Calculated properties

We ran HSE06 on V10NiPt in P-1 and found that its volume is 12.9 Å3/atom. When Sr2AuAg in P4/mmm is calculated with MS2, the volume is 28.4 Å3/atom. When LaAuZn2Ga in I-4m2 is calculated with SevenNet-l3i5 (machine-learned potential), the volume is 20.6 Å3/atom. When Li2AlGaI8 in C2 (-1.5% uniaxial strain along [001]) is calculated with SevenNet-l3i5 (machine-learned potential), the volume is 44.2 Å3/atom. When Sc2GeSe in R-3m is calculated with AM05, the volume is 20.1 Å3/atom. When Mg2GeO4 in Imma (at p = 12 GPa) is calculated with r2SCAN+SOC, the volume is 9.6 Å3/atom. As measured, Mg2GeO4 (Fd-3m) at ambient pressure has a volume of 10.01 Å³/atom (diffraction). When MgCd2Se3 in Cc is calculated with r2SCAN, the volume is 27.9 Å3/atom. We ran r2SCAN on TaMnRu2 in P4/mmm and found that its volume is 14.7 Å3/atom. We ran PBEsol on Hf2Ti3Pt in R-3m and found that its volume is 17.7 Å3/atom. When LiAgIn2Se3Te in P1 is calculated with r2SCAN, the volume is 28.7 Å3/atom. When Ca2Si in Fm-3m (+1.5% uniaxial strain along [001]) is calculated with PET-MAD-S 1.6 (machine-learned potential), the volume is 30.8 Å3/atom. We ran PBEsol on InAl4P2As3 in R3m and found that its volume is 22.8 Å3/atom. When GaAl2BN4 in Pm is calculated with r2SCAN+SOC, the volume is 9.4 Å3/atom. We ran r2SCAN+rVV10 on 2H-MoTe2 ([1-100] axis strained uniaxially by -1%) and found that its volume is 25.5 Å3/atom. When unstrained MoTe2 (P63/mmc) is measured, the volume is 24.96 Å³/atom (diffraction). When Pb4HgTeSe4 in I4/m is calculated with PET-OMAD-S (machine-learned potential), the volume is 28.2 Å3/atom. We ran HISS on Pb2HgZnS4 in P3m1 and found that its volume is 27.9 Å3/atom. We ran PBEsol on Na2La2Se3S in Cm and found that its volume is 27.0 Å3/atom. We ran HSE12s+SOC on Ag4CaAs2 in R-3m and found that its volume is 20.2 Å3/atom. When CsCl in P6_3/mmc is calculated with r2SCAN, the volume is 42.8 Å3/atom. In the lab, CsCl (Pm-3m) shows a volume of 35.04 Å³/atom (diffraction). When InScB2P4 in I-42m is calculated with r2SCAN, the volume is 17.2 Å3/atom. When GaInAs2 in R-3m is calculated with HSE06, the volume is 20.8 Å3/atom. When Sc4GaN5 in R-3m is calculated with HSE06, the volume is 10.9 Å3/atom. We ran LDA on VBiO5 in C2/c ((001) in-plane biaxial strain of -0.75%) and found that its volume is 15.1 Å3/atom. When MgZnSeS in Pna2_1 is calculated with LDA, the volume is 21.9 Å3/atom.